We ran PET-MAD-S 1.6 (machine-learned potential) on MgBe2N2 in P-3m1 (at 1.5 GPa) and found that its cell volume per atom is 7.5 Å³/atom. Experiment gives MgBe2N2 (P-3m1) at ambient pressure a volume of 7.70 Å³/atom (diffraction).

We ran MACE-MPA-0 (machine-learned potential) on TiSiC2 in P-4m2 (-2% biaxial strain in the (110) plane) and found that its cell volume per atom is 11.7 Å³/atom.

When MgCdTe2 in No. 160 is calculated with DFT (PBE), the cell volume per atom is 35.1 Å³/atom.

We ran DFT-LDA on α-magnesium and found that its cell volume per atom is 21.6 Å³/atom. Experiment gives it a volume of 23.79 Å³/atom (diffraction).

We ran DFT (PBE) on antifluorite potassium selenide and found that its cell volume per atom is 38.8 Å³/atom. Experimentally, it has a volume of 37.69 Å³/atom (diffraction).

When WRu2Al in Fm-3m is calculated with DFT (PBEsol), the cell volume per atom is 14.0 Å³/atom.

When zinc-blende boron phosphide in No. 216 (at 10 GPa) is calculated with PET-MAD-S 1.6 (machine-learned potential), the cell volume per atom is 11.1 Å³/atom. Experiment gives BP (F-43m) at ambient pressure a volume of 11.68 Å³/atom (diffraction).

When AgAlTe2 in I-42d is calculated with DFT (PBEsol), the cell volume per atom is 29.9 Å³/atom. As measured, AgAlTe2 (I-42d) has a volume of 29.31 Å³/atom (diffraction).

We ran DFT (PBE) on rock-salt zirconium carbide in No. 225 (at 16 GPa) and found that its cell volume per atom is 12.2 Å³/atom. Experiment gives ZrC (Fm-3m) at ambient pressure a volume of 12.98 Å³/atom (298 K, diffraction).

We ran DFT (PBEsol) on AlCo2Ag in No. 123 and found that its cell volume per atom is 12.6 Å³/atom.

We ran EAM (force field) on TiWCo6 in No. 187 and found that its cell volume per atom is 12.4 Å³/atom.

We ran PET-MAD-S 1.6 (machine-learned potential) on B2 ScAg in Pm-3m and found that its cell volume per atom is 20.0 Å³/atom. Experimentally, it has a volume of 19.86 Å³/atom (diffraction).

We ran MEAM (force field) on rock-salt titanium nitride in No. 225 (at 6 GPa) and found that its cell volume per atom is 9.4 Å³/atom. Experiment gives TiN (Fm-3m) at ambient pressure a volume of 9.49 Å³/atom (diffraction).

We ran PET-OMat-S (machine-learned potential) on C15 ZrMo2 in Fd-3m (+1.2% biaxial strain in the (001) plane) and found that its cell volume per atom is 18.6 Å³/atom. In experiments on unstrained ZrMo2 (Fd-3m), the volume is 17.92 Å³/atom (diffraction).

When VFeSb in F-43m (at 8 GPa) is calculated with r2SCAN meta-GGA, the cell volume per atom is 15.2 Å³/atom.

We ran MACE-MPA-0 (machine-learned potential) on LaAl2Ge2 in P-3m1 (-1% uniaxial strain along [0001]) and found that its cell volume per atom is 22.6 Å³/atom. In experiments on unstrained LaAl2Ge2 (P-3m1), the volume is 22.43 Å³/atom (diffraction).

We ran optB88-vdW on KBa in No. 221 and found that its cell volume per atom is 65.1 Å³/atom.

When K4HI3 in No. 221 is calculated with PET-OMAD-S (machine-learned potential), the cell volume per atom is 40.2 Å³/atom.

We ran DFT (PBEsol) on CsRbF2 in No. 123 and found that its cell volume per atom is 24.5 Å³/atom.

We ran LDA+U on MgZnO2 in No. 166 and found that its cell volume per atom is 8.7 Å³/atom.

When cubic aluminum phosphide is calculated with DFT-LDA, the cell volume per atom is 20.1 Å³/atom.

When LiInO2 in I41/amd (+1% biaxial strain in the (001) plane) is calculated with PBE+D3, the cell volume per atom is 11.2 Å³/atom.

When CdSb2O6 in P-31m is calculated with AM05, the cell volume per atom is 13.2 Å³/atom.

We ran DFT (PBEsol) on Ti2CSn MAX phase in P63/mmc (+1% uniaxial strain along [0001]) and found that its cell volume per atom is 14.6 Å³/atom.

We ran SCAN on rock-salt lead selenide (-0.5% equibiaxial strain in (111)) and found that its cell volume per atom is 28.9 Å³/atom. Measurements on unstrained PbSe (Fm-3m) find a volume of 28.71 Å³/atom (diffraction).

When GaAlN2 in R3m is calculated with revPBE+D3(BJ), the cell volume per atom is 10.9 Å³/atom.

When technetium in No. 225 is calculated with DFT (PBEsol), the cell volume per atom is 14.0 Å³/atom. Experiment gives Tc (P63/mmc) a volume of 14.30 Å³/atom (diffraction).

We ran r2SCAN meta-GGA on mercury telluride in No. 216 (at 4 GPa) and found that its cell volume per atom is 32.8 Å³/atom. Experiment gives HgTe (F-43m) at ambient pressure a volume of 34.01 Å³/atom (diffraction).

We ran r2SCAN meta-GGA on SiSn in No. 187 (+0.75% equibiaxial strain in (0001)) and found that its cell volume per atom is 27.5 Å³/atom.

We ran bond-order (force field) on zinc-blende ZnTe (-1% equibiaxial strain in (110)) and found that its cell volume per atom is 27.1 Å³/atom. Experimentally, unstrained ZnTe (F-43m) has a volume of 28.22 Å³/atom (diffraction).

When zinc-blende ZnO (-1% equibiaxial strain in (001)) is calculated with DFT (PBEsol), the cell volume per atom is 11.7 Å³/atom. In the lab, unstrained ZnO (P63mc) shows a volume of 11.90 Å³/atom (293 K, diffraction).

We ran EAM (force field) on Pt2CuAg in No. 123 and found that its cell volume per atom is 14.2 Å³/atom.